Calculated properties

With HSE06+D3, we obtain for BiSeI [#186] a volume of 35.3 Å³ per atom. In experiments on BiSeI (Pnma), the volume is 32.34 Å³/atom (293 K, diffraction).
Calculations on La2PdZn2 [#12] with DFT-PBEsol yield a volume of 21.9 Å³ per atom.
Calculations on Mg2Hg2Se3Te [#160] with SOGGA yield a volume of 28.8 Å³ per atom.
With MS2, we obtain for PbGe4Si [#156] a volume of 25.0 Å³ per atom.
With vdW-DF3-opt2, we obtain for NbRh [#10] a volume of 15.6 Å³ per atom. Experiment gives NbRh (P4/mmm) a volume of 15.38 Å³/atom (diffraction).
With PET-OMat-S (machine-learned potential), we obtain for Be2Zn4Se2TeS3 [#8] a volume of 20.7 Å³ per atom.
Calculations on Fe2P [I4/mcm] with DFT-PBEsol yield a volume of 10.7 Å³ per atom. Measurements on Fe2P (P-62m) find a volume of 11.46 Å³/atom (295 K, diffraction).
With r²SCAN+D3(BJ), we obtain for AlTe [#194] a volume of 29.2 Å³ per atom.